DFT (PBEsol) gives anatase-type zirconium(IV) oxide a mass density of 4.795 g/cm3, a ⟨d_NN⟩ of 2.067 Å, a lattice parameter a of 4.002 Å, a c lattice constant of 10.65 Å and a mean bond length between the Zr site and its 6 nearest neighbours of 2.093 Å. In experiments on ZrO2 (monoclinic baddeleyite, P21/c), the density is 5850 kg/m³, or 5.85 g/cm³ (298 K).

DFT (PBEsol) gives intermetallic RuPd₃ (space group #221) (remark: doubtful) an avg. Fermi velocity v_F of 3.324 10⁵ m/s.

hybrid DFT (HSE06) predicts that the yttrium scandium antimonide YSc₂Sb₃ (space group #139) has a calculated band-gap energy of 0.00 eV.

HSEsol gives W2SSe2Te (space group P3m1) (+1.6% biaxial strain in the (0001) plane, other dimensions held) a calculated smallest valence-to-conduction band gap at the same k-point of 1.049 eV.

WC predicts that the beryllium copper scandium telluride Be₂CuScTe₄ (space group #40) has a calculated band-gap energy of 0.84 eV.

DFT (r2SCAN) gives the titanium vanadium germanide TiVGe (space group #139) a volume per atom of 15.0 Å³ per atom.

MACE-MPA-0 (machine-learned potential) gives intermetallic YCu₂Sn₂ (space group #129) (-2% (001) biaxial strain) a volume per atom of 20.4 Å³ per atom.

HISS predicts that the strontium iridium oxide Sr₆IrO (space group #162) ([0001] axis strained uniaxially by +0.8%) has a density of states within about 0.2 eV of the Fermi energy of 0.567 states/eV per atom, a strain energy per atom of 0.537 meV/atom and a longitudinal stress in uniaxial tension (+) or compression (−) of 0.492 GPa.

M06-SX gives PbGe₃C₂ (space group #156) a calculated band-gap energy of 0.00 eV.

rev-vdW-DF2 predicts that lithium metaarsenite (space group #129) has a ΔE_f of -1.49 eV atom⁻¹.

PET-OMat-S (machine-learned potential) predicts that CuCo3Au3In3 (space group P3m1) (remark: without LO-TO splitting) has a highest optical phonon frequency at Γ of 218 1/cm.

DFT (LDA) gives Mg3SSe2 (space group Immm) a median optical transition energy of 5.647 eV.

DFT (PBEsol) gives intermetallic Sr₆AgPt (space group #147) a volume per atom of 42.8 Å³ per atom.

DFT (r2SCAN) predicts that GeSi3C3Sn (space group P3m1) (-2% uniaxial strain along [0001]) has a lattice parameter a of 3.392 Å, a c lattice constant of 22.31 Å, a mass density of 4.655 g/cm3, a ⟨d_NN⟩ of 1.980 Å, a minimum distance from Sn to its nearest neighbors of 2.110 Å and a first-shell Sn bond distance (max.) of 2.187 Å.

rSCAN gives tungsten monocarbide (space group #194) a calculated band-gap energy of 0.00 eV. As measured, WC (P-6m2) has a band gap of 0 eV (a metal, no gap).

DFT (r2SCAN) gives the calcium vanadium manganese phosphide CaVMnP₂ (space group #119) (remark: doubtful) a volume per atom of 17.7 Å³ per atom.

DFT (r2SCAN) gives intermetallic MoPt₅Cu₄ (space group #123) (-1% (001) biaxial strain) a volume per atom of 13.8 Å³ per atom.

DFT (r2SCAN) predicts that MgCdZn2S4 (space group R3m) has a lattice parameter a of 3.937 Å, a c lattice constant of 38.85 Å, a mass density of 3.780 g/cm3, a ⟨d_NN⟩ of 2.375 Å, a minimum distance from Zn to its nearest neighbors of 2.325 Å and a first-shell Zn bond distance (max.) of 2.386 Å.

DFT (r2SCAN) predicts that intermetallic HfTiCu (space group #129) has a density of states within about 0.2 eV of the Fermi energy of 0.499 states/eV per atom.

PBEsol+D3 gives cadmium metagermanate (space group #167) a volume per atom of 10.3 Å³ per atom. In the lab, CdGeO3 (C2/c) shows a volume of 12.98 Å³/atom (diffraction).

rVV10 gives Ta₄Te₅S₃ (space group #8) a calculated band-gap energy of 0.00 eV.

DFT (r2SCAN) gives the mercury cadmium sulfide HgCd₆S₇ (space group #160) a ΔE_f of -0.71 eV atom⁻¹.

AM05 predicts that tetragonal yttrium sulfofluoride has a polycrystalline shear modulus in the Voigt-Reuss-Hill approximation of 62.64 GPa, a Hill Young's modulus E_H of 159.0 GPa, an elastic stiffness c11 of 192.8 GPa, an elastic stiffness c12 of 72.34 GPa and an elastic stiffness c13 of 78.70 GPa.

MACE-MPA-0 (machine-learned potential) predicts that intermetallic Ti₂Nb₄Ni₉ (space group #2) has a bulk modulus B of 169 GPa.

r²SCAN+D3(BJ) predicts that the palladium niobium sulfide PdNb₂S₆ (space group #12) (-1.2% (010) biaxial strain) has a lattice parameter a of 11.66 Å, a b lattice parameter of 3.286 Å, a c lattice constant of 9.819 Å, a mass density of 4.740 g/cm3, a ⟨d_NN⟩ of 2.393 Å and a minimum distance from Pd to its nearest neighbors of 2.319 Å.

hybrid DFT (HSE06) gives PtAgCu2Al6 (space group P3m1) a ΔE_f of -0.37 eV atom⁻¹.

DFT (r2SCAN) predicts that In₂B₂N₃As (space group #44) has a lattice parameter a of 3.302 Å, a b lattice parameter of 9.515 Å, a c lattice constant of 6.788 Å, a mass density of 5.734 g/cm3 and a ⟨d_NN⟩ of 1.739 Å.

DFT (LDA) gives Cu2Ge (space group Pnma) a density of states within about 0.4 eV of the Fermi energy of 0.302 states/eV per atom and an energy per atom referenced to the Fm3̄m structure of -93.42 meV/atom.

DFT (r2SCAN) gives the calcium hafnium nitride CaHfN₂ (space group #166) (R3̄m ordering) a volume per atom of 13.0 Å³ per atom.

DFT (r2SCAN) gives HfFe2Ge (space group Fm-3m) a bulk modulus B of 220 GPa.

GW (G0W0 from r²SCAN) predicts that Ge₂Sn₃ZnO₆ (space group #99) has a calculated band-gap energy of 1.39 eV.

vdW-DF3-opt1 predicts that Ge₄SSe₂Te (space group #10) has a ΔE_f of -0.21 eV atom⁻¹.